Simulation summary

We ran rVV10 on tetragonal C2 Hg1 N2 [I$\bar{4}$2d] and found that its volume is 21.5 Å³ per atom. As measured, it has a volume of 20.90 Å³/atom (diffraction).
We ran r2SCAN on cubic Mg3 Y1 [Pm$\bar{3}$m] and found that its volume is 25.4 Å³ per atom.
When NaAuBaTeSe [P2] is calculated with PBEsol, the static permittivity is 12.3.
When TiTaCSi [Pmm2] is calculated with r2SCAN, the energy of formation is -0.33 eV per atom.
We ran r2SCAN on tetragonal Hf1 In4 Ta1 [P4/mmm] and found that its lattice constant a is 3.026 Å, its lattice constant c is 7.307 Å, its density is 10.16 g/cm³, its mean distance to the nearest neighbour is 2.916 Å, its mean distance from Hf to its 12 nearest neighbours is 3.065 Å and its mean distance from Ta to its 12 nearest neighbours is 3.065 Å.
When monoclinic Ga1 In3 S3 Te1 [Pm] ((001) biaxial strain, ε$_∥$ = +1.5%, ε$_⊥$ = 0) is calculated with PBEsol (remark: without LO-TO splitting), the top optical phonon is 322 cm⁻¹.
We ran MS1 on CaAg2S2 [I4/mmm] and found that its mean electron mass is 0.19 electron masses.
We ran r²SCAN+SOC on hexagonal Ga1 N1 Ti2 [P6$_3$/mmc] and found that its density of states within about 0.2 eV of the Fermi level is 0.400 states/eV per atom.
When Ba2LaNdN2 [P4mm] is calculated with MACE-MPA-0 (machine-learned potential), the volume is 34.1 Å³ per atom.
We ran r2SCAN on trigonal C4 Hf1 Si1 Ti2 [P3m1] ((0001) biaxial strain, ε$_∥$ = +1.6%, ε$_⊥$ = 0) and found that its lowest optical phonon at the zone centre (negative if imaginary) is 81.81 cm⁻¹.
When orthorhombic Ge1 Hf2 O8 Zr1 [C222] is calculated with r2SCAN, the volume is 13.1 Å³ per atom.
We ran WC on cubic Cu1 Sn1 Ta6 [Pm$\bar{3}$] (remark: doubtful: the average over energy may be far from the value at the Fermi level itself, and can even change the other way) and found that its density of states within about 0.2 eV of the Fermi level is 1.380 states/eV per atom.